LDA gives ReTa [Cmmm] (-0.5% axial strain in the [010] direction) a largest Ta–ligand distance in the first coordination shell of 2.740 Å and a mean transverse strain ε_trans of 0.144 %.
PBEsol gives BiPtEu [P-6m2] (at a pressure of 2 GPa) a density of states N(E) averaged over approximately EF ± 0.2 eV of 1.911 states/eV per atom, an avg. Fermi velocity vF of 1.186 10⁵ m/s, a spin polarisation near the Fermi level of 86.93 % and a maximum local spin moment of 6.496 Bohr magnetons.
PBEsol predicts that a two-dimensional crystal of GeSe (germanium selenide) (+1.5% in-plane biaxial strain) has a strain energy of 3.173 meV/atom and an average in-plane stress (tensile positive) of 0.953 N/m.
PBE predicts that Ta2EuO6 [P4/mmm] (-1.6% equibiaxial strain in (001)) has a volume of 14 Å³ per atom. Experiment gives unstrained Ta2EuO6 (Pmmm) a volume of 13.02 Å³/atom (diffraction).
r²SCAN gives a two-dimensional crystal of ZrMo2O8 (zirconium molybdate) (+1% in-plane biaxial strain) a CBM depth below vacuum of 5.5 eV.
SevenNet-l3i5 (machine-learned potential) gives In2PSb [P3m1] (+1% axial strain in the [0001] direction) (remark: without LO-TO splitting) an ω_max(Γ) of 298 cm⁻¹.
PW91 gives VWO4 [Cmmm] a net magnetic moment μ of 0.4 μB per atom.
PBE+D3(BJ) gives NbSe2Br2 [C2/m] (+3.6% equibiaxial strain in (001)) a calculated minimum direct band gap of 0.727 eV.
PBE predicts that InSc2N3 [P-3m1] ([0001], [1-100] shear strain component = +3.6%) has a me* of 0.36 m_0.
PET-OMAD-S (machine-learned potential) predicts that BaSrTi2O6 (BST50) [Amm2] (+3% axial strain along [010] at fixed cross-section) has a strain energy of 9.186 meV/atom and a tension-positive uniaxial stress of 7.677 GPa.
WC gives Sn3SSe5 [R3] (+1.5% equibiaxial strain in (0001)) a calculated minimum direct band gap of 0.455 eV. When unstrained Sn3SSe5 (alloy, P-3m1) is measured, the optical gap is 1.41 eV (300 K, piezoreflectance).
rSCAN predicts that Ge3SO6 [Cmcm] (at a pressure of 2 GPa) has a calculated minimum direct band gap of 3.102 eV.